NH4SCN (P21/c): calculated and measured properties

### Formation energy
| source | value | notes |
|---|---|---|
| r2SCAN+rVV10 | -0.221 eV/atom | calculated |
| expt. | -18.8 kcal/mol, or -0.102 eV/atom | formation enthalpy, single crystal, 298 K |
| expt. | -20 kcal/mol, or -0.108 eV/atom | formation enthalpy, thiocyanate, single crystal |

### Density
| source | value | notes |
|---|---|---|
| HSE06+D3 | 1.328 g/cm³ | calculated |
| r2SCAN+rVV10 | 1.38 g/cm³ | calculated |
| expt. | 1.3 g/cm³ | monoclinic |
| expt. | 1305 kg/m³, or 1.305 g/cm³ | 293 K |

### Volume
| source | value | notes |
|---|---|---|
| PET-MAD-S 1.6+D3(BJ) (machine-learned potential) | 11.4 Å³/atom | calculated |
| HSE06+D3 | 11.88 Å³/atom | calculated |
| r2SCAN+D3(BJ) | 11.48 Å³/atom | calculated |
| r2SCAN+D4 | 11.57 Å³/atom | calculated |
| rVV10 | 11.64 Å³/atom | calculated |
| MACE-MPA-0+D3(BJ) (machine-learned potential) | 11.62 Å³/atom | calculated |
| r2SCAN+rVV10 | 11.42 Å³/atom | calculated |
| expt. | 11.88 Å³/atom | diffraction |